Computed values

Sc2ZrPd in P4/mmm, tetragonal, (001) in-plane biaxial strain of -1%; r2SCAN; lattice constant a: 3.287 Å; lattice constant c: 7.645 Å; density: 5.780 g/cm³; mean distance to the nearest neighbour: 2.926 Å; shortest distance from Zr to its first shell of neighbours: 3.201 Å; longest distance from Zr to its first shell of neighbours: 3.287 Å
Ga4BP5 in R3m, rhombohedral, under 3 GPa; HSE06; lattice constant a: 3.701 Å; lattice constant c: 45.72 Å; density: 4.083 g/cm³; mean distance to the nearest neighbour: 2.220 Å; shortest distance from Ga to its first shell of neighbours: 2.298 Å; longest distance from Ga to its first shell of neighbours: 2.337 Å
MnSnF6 in P-1; PBEsol; lattice constant a: 5.507 Å; lattice constant b: 5.510 Å; lattice constant c: 5.671 Å; density: 3.869 g/cm³; mean distance to the nearest neighbour: 2.001 Å [experiment: MnSnF6 (LiSbF6 type, R-3): density = 3.99 g/cm³ (from X-ray cell)]
C18H10Cl2N2O4 in P21/c, monoclinic, under 1.5 GPa; r2SCAN+D3(BJ); lattice constant a: 12.06 Å; lattice constant b: 3.485 Å; density: 1.945 g/cm³; mean distance to the nearest neighbour: 1.200 Å; shortest distance from C to its first shell of neighbours: 1.077 Å; longest distance from C to its first shell of neighbours: 1.529 Å
InGa4AlP6 in Pmm2, orthorhombic, +3% strain applied along the [001] axis; HSE06; lattice constant a: 3.872 Å; lattice constant b: 3.874 Å; lattice constant c: 17.15 Å; density: 3.915 g/cm³; mean distance to the nearest neighbour: 2.394 Å; shortest distance from P to its first shell of neighbours: 2.375 Å
Cs2Na2HfTe4 in C222, orthorhombic; HSE06; lattice constant a: 7.300 Å; lattice constant b: 15.38 Å; lattice constant c: 7.254 Å; density: 4.080 g/cm³; mean distance to the nearest neighbour: 3.092 Å
NiGaF6 in R-3, rhombohedral, FM state; PBEsol; lattice constant a: 4.863 Å; lattice constant c: 13.09 Å; density: 4.505 g/cm³; mean distance to the nearest neighbour: 1.877 Å
AgCNS in C2/c, monoclinic, +1.5% strain applied along the [100] axis; r2SCAN; lattice constant a: 8.790 Å; lattice constant b: 8.054 Å; lattice constant c: 8.102 Å; density: 3.855 g/cm³; mean distance to the nearest neighbour: 1.526 Å; shortest distance from S to its first shell of neighbours: 1.639 Å [experiment: AgCNS (C2/c): a = 8.792, b = 7.998, c = 8.207 Å (293 K, X-ray diffraction, on the paper's own axes); unstrained AgCNS (C2/c): density = 3.746 g/cm³]